Computed values

compound	space group	system	experiment	method	result
massicot (PbO)	-	-1% (100) biaxial strain	unstrained PbO (P4/nmm): smallest direct gap 2.84 eV (300 K, optical absorption)	MS-B86bl	calculated smallest direct gap 2.402 eV
CsKRb2Li4Te4	I4mm	-1.5% biaxial strain in the (001) plane	-	DD-PBE0	calculated smallest direct gap 3.713 eV
rhombohedral Na3LuBr6	No. 146	-	-	hybrid DFT (HSE06)	calculated smallest direct gap 5.714 eV
tetragonal HgGa2Se4	No. 111	-	HgGa2Se4 (thiogallate, I-4): smallest direct gap 1.95 eV (300 K, optical)	HISS	calculated smallest direct gap 2.028 eV
Li3NbO4	C2/m	-	-	hybrid DFT (HSE06)	calculated smallest direct gap 4.103 eV
rhombohedral AgAlS2	No. 166	ε = -3.6% along [1-100], all other strain components zero	unstrained AgAlS2 (I-42d): band gap 3.13 eV (single crystal, room-temperature gap)	hybrid DFT (HSE06)	calculated smallest direct gap 2.939 eV; energy relative to the unstrained cell 10.37 meV/atom; uniaxial stress, positive in tension -4.686 GPa
pyroxene-type BiGaO3	-	-	-	hybrid DFT (HSE06)	calculated smallest direct gap 3.207 eV
rhombohedral MgBiO3	No. 148	(10-10) plane strained biaxially by +2%, remaining dimensions unchanged	-	hybrid DFT (HSE06)	calculated smallest direct gap 2.128 eV; energy relative to the unstrained cell 10.24 meV/atom; mean in-plane stress, positive in tension 5.873 GPa